Computed values

1. VReF6 [No. 148]: r2SCAN+U crystal density 5.33 g/cm³, signed distance to the hull of all other phases (positive above) 61 meV per atom
2. B2O3 (boric oxide) [No. 4]: r2SCAN+rVV10 cell volume per atom 8.9 Å3/atom; vs measured: B2O3 (P3121): volume = 9.05 Å³/atom (diffraction)
3. Cu2MgO4 [No. 88]: r²SCAN ΔH_f -1.28 eV/atom
4. ordered Hg0.5Cd0.5O [No. 166]: r²SCAN cell volume per atom 16.4 Å3/atom; vs measured: Hg0.5Cd0.5O (C2/m): volume = 15.04 Å³/atom (diffraction)
5. Cs2ZrF6 (caesium hexafluorozirconate) [No. 164]: PBEsol calculated min. direct gap 7.07 eV
6. VOCl (vanadium oxymonochloride) [No. 59]: r²SCAN calculated band gap 0.90 eV; vs measured: band gap = 2.0 eV (bulk)
7. MgTi4N2 [No. 166]: r²SCAN ΔH_f -1.18 eV/atom
8. Li8Cr2O9 [P-1]: r²SCAN crystal density 2.74 g/cm³, signed distance to the hull of all other phases (positive above) 47 meV per atom, energy of cohesion 4.50 eV/atom
9. Ra2MnCl6 [No. 148]: r2SCAN+U maximum on-site magnetic moment 4.46 Bohr magnetons, spontaneous magnetization 0.00 T, E(lowest non-FM order) − E(FM) -1 meV per magnetic atom
10. CaC2O5 [Cc]: r²SCAN ΔH_f -1.96 eV/atom
11. Cs2CaMgF6 [No. 225]: HSE06 cell volume per atom 16.6 Å3/atom
12. Na3CoF6 (sodium hexafluorocobaltate) [No. 14], no spin: r2SCAN+U ΔH_f -2.70 eV/atom